Calculated properties

compound, symmetry, case, functional, remark, result, experiment
CaMnSb2, P4/nmm, "(101) surface, 7.9 Å film", r2SCAN, not the ground state, theoretical electronic band gap 0.00 eV, -
tetragonal CoMg2H5, -, "neutral H vacancy defect (site 2 of 2), 32-atom cell, chemical potentials of the pure elements", revTPSS, doubtful: it includes the strain energy of another functional's geometry, ΔEf 1.06 eV, -
(001) pyrite-type GeN2 surface, Pa-3, 11.7 Å slab, r2SCAN, -, VBM depth below vacuum 5.17 eV, -
CuAuK4As2, C2/m, "substitutional Sr impurity at the K site, substitution level 1/16", r2SCAN, -, theoretical largest spacing between adjacent energy levels near the Fermi level 1.177 eV; theoretical energy gap between occupied and unoccupied states 0.000 eV, -
chalcopyrite-type CuPN2, -, "substitutional Fe impurity at the P site, substitution level 1/8", r2SCAN, -, M_tot per cell 3 Bohr magnetons; largest on-site spin moment 3.340 Bohr magnetons, -
(0001) Mo3RbSe3 surface, P63/m, 4.5 Å slab, LDA, -, conduction band minimum below the vacuum level 4.47 eV, -
Al2Ga4As3P3, C2, -, HSE06, -, theoretical electronic band gap 2.05 eV, -
AgSc5Se8, I-4m2, "substitutional Zr impurity at the Sc site (4-fold site), substitution level 1/10", HSE06, doubtful: it includes the strain energy of another functional's geometry, substitution energy E_sub 2.10 eV, -
InAgCa2Se4, I-42m, -, SCAN, doubtful: it includes the strain energy of another functional's geometry, E_f -1.20 eV/atom, -
Sn2F3Cl, P213, "neutral Sn vacancy (site 1 of 2), 24-atom cell, from the pure elements", PBEsol, -, ΔEf 2.27 eV, -
Al2Ag2Co, R3m, -, MACE-MPA-0 (machine-learned potential), -, E_f 0.04 eV/atom, -
Mg9In4, I4/m, "neutral Mg vacancy (site 1 of 3), 39-atom cell, Mg-rich", r2SCAN, doubtful, ΔEf 0.68 eV, -
(10-10) NiCoAs surface, P-62m, 20.8 Å slab, SG4, -, work function 4.69 eV, -
(001) MgCa4 surface, I4/m, 10.0 Å slab, HSE06, doubtful: it includes the strain energy of another functional's geometry, surface energy σ 0.54 J/m^2, -
Sc3Ge2, R-3, "neutral Sc vacancy (13-fold site), 30-atom cell", HSE12s, -, electronic density of states near the Fermi level (within about 0.4 eV) 0.389 states/eV per atom, -
SnHf3N2, P63/mmc, "neutral Hf vacancy defect (6-fold site), 36-atom cell, chemical potentials of the pure elements", r2SCAN+SOC, doubtful: it includes the strain energy of another functional's geometry, ΔEf 2.63 eV, -
(111) WNb surface, Fd-3m, 7.4 Å slab, r2SCAN, -, electronic density of states near the Fermi level (within about 0.2 eV) 1.054 states/eV per atom, -
BiAu2In, Cm, -, r2SCAN, -, length of lattice vector a 7.161 Å; lattice constant b 4.112 Å; cell parameter along the c axis 7.078 Å; theoretical density 12.17 g cm⁻³; mean nearest-neighbour distance 2.845 Å; average distance from Bi to its 7 nearest neighbors 3.054 Å, -
In2SrBaI6, R3, -, r2SCAN, -, hole conductivity effective mass (directional harmonic mean) 0.840 m₀; G_Hill 2.94 GPa; Hill-averaged Young's modulus 8.22 GPa; elastic stiffness c11 17.91 GPa; elastic stiffness c12 13.09 GPa; elastic stiffness c13 11.42 GPa, -
half-Heusler MgPdSb, F-43m, "(110) surface, 11.1 Å film", rMGGAC, -, electronic density of states near the Fermi level (within about 0.2 eV) 0.378 states/eV per atom, -
SnY2CaN, P4/mmm, "neutral interstitial Sn, calculated in a cell of 30 atoms", r2SCAN, -, electronic density of states near the Fermi level (within about 0.4 eV) 0.321 states/eV per atom, -
InZnScY, F-43m, -, PBEsol, -, electronic density of states near the Fermi level (within about 0.2 eV) 0.779 states/eV per atom; average Fermi velocity 2.878 10⁵ m/s; G_Hill 35.12 GPa; Hill-averaged Young's modulus 90.60 GPa; elastic stiffness c11 93.42 GPa; elastic stiffness c12 61.08 GPa, -
Co4Ag5Cu3, P3m1, "Fe substituting for Cu (site 3 of 3), 11.1% Fe", r2SCAN, -, length of lattice vector a 2.704 Å; cell parameter along the c axis 26.28 Å; mean distance between the dopant and its 12 nearest neighbours 2.678 Å; volumetric strain based on volume per atom -0.047 %, -
Ga3InTeSe3, P1, "neutral Ga vacancy defect (site 5 of 6), 32-atom cell, chemical potentials of the pure elements", HSE06+D3(BJ), doubtful: it includes the strain energy of another functional's geometry, ΔEf 2.88 eV, -
WV2O6, P42/mnm, -, PBEsol, -, electronic density of states near the Fermi level (within about 0.4 eV) 0.571 states/eV per atom; degree of spin polarisation around EF 42.51 %; largest on-site spin moment 1.233 Bohr magnetons, "ordered moment 0.9 μB (for V, neutron powder diffraction)"
CrPd2Au6, C2/m, "(010) surface, 4.0 Å film", HSE06, not the ground state; doubtful: it includes the strain energy of another functional's geometry, surface energy σ 1.19 J/m^2, -
Zr3IrGa5, P31m, "Al substituting for Ga (12-fold site), 1 in 15", r2SCAN, -, length of lattice vector a 6.671 Å; cell parameter along the c axis 4.047 Å; mean distance between the dopant and its 12 nearest neighbours 2.883 Å; volumetric strain based on volume per atom 0.087 %, -
Ta2NbP3, R32, -, TM, doubtful: it includes the strain energy of another functional's geometry, E_f -1.03 eV/atom, -
CuSr2PAs, Cmc21, -, r2SCAN, -, electronic density of states near the Fermi level (within about 0.4 eV) 0.488 states/eV per atom, -
NbMo4, I4/m, -, PET-OMat-S (machine-learned potential), -, G_Hill 96.39 GPa; Hill-averaged Young's modulus 254.2 GPa; elastic stiffness c11 373.9 GPa; elastic stiffness c12 179.8 GPa; elastic stiffness c13 146.4 GPa; elastic stiffness c33 410.2 GPa, -
(100) HfGe2BiO8 surface, I-4m2, 10.2 Å slab, LDA, -, electronic density of states near the Fermi level (within about 0.2 eV) 0.211 states/eV per atom, -
AuPdPt2Mg4, R-3m, "neutral Mg vacancy defect (14-fold site), calculated in a cell of 32 atoms", HSE12s, -, electronic density of states near the Fermi level (within about 0.4 eV) 0.294 states/eV per atom, -